Simulation summary

| crystal | symmetry | system | method | remark | result | experiment |
|---|---|---|---|---|---|---|
| ordered Ge0.25Si0.75 | P21/m | - | PET-OMat-S (machine-learned potential) | without LO-TO splitting | top zone-centre optical mode 491 cm^-1 | Ge0.25Si0.75 (diamond-type random alloy, Fd-3m): highest zone-centre phonon 502 cm⁻¹ (film, 300 K, Raman scattering) |
| hexagonal ReB2 | P63/mmc | -1% uniaxial strain along [1-100] | PET-OMat-S (machine-learned potential) | - | total energy per atom referenced to zero strain 1.969 meV atom⁻¹; σ_uniaxial (tensile > 0) -6.816 GPa | - |
| AlGa2P3 | P3m1 | - | PBEsol | without LO-TO splitting | top zone-centre optical mode 440 cm^-1 | - |
| CuAl | P-6m2 | (0001) plane strained biaxially by +2.4% | LDA | - | unit cell dimension a 2.797 Å; c-axis lattice parameter 3.923 Å; density ρ 5.658 g cm⁻³; mean distance to the closest neighbouring atom 2.540 Å; shortest Al–neighbor distance in the first coordination shell 2.540 Å; distance from Al to its farthest first-shell neighbor 2.797 Å | unstrained CuAl (η, C2/m): density 5.31 g/cm³ |
| Nb6InGa | Pm-3 | on the lattice of Nb6InSn | PBE | - | DOS within ~0.2 eV of E_F 1.518 states/eV per atom | - |
| In4Au | Ccce | (001) plane strained biaxially by +1.5% | PBE | - | DOS within ~0.2 eV of E_F 0.407 states/eV per atom; total energy per atom referenced to zero strain 2.311 meV atom⁻¹; mean biaxial stress (tension positive) 0.850 GPa | - |
| CaCu5-type LaNi5 | P6/mmm | -0.5% biaxial strain in the (0001) plane | PBEsol | - | theoretical energy gap 0.00 eV | unstrained LaNi5 (Haucke compound, P6/mmm): band gap 0 eV (a metal, no gap) |
| Hf3S5Te | - | atomically thin sheet, +3% in-plane biaxial strain | PBE | - | mean distance to the closest neighbouring atom 2.616 Å; thickness excluding van der Waals radii 3.223 Å; shortest S–neighbor distance in the first coordination shell 2.575 Å; distance from S to its farthest first-shell neighbor 2.583 Å | - |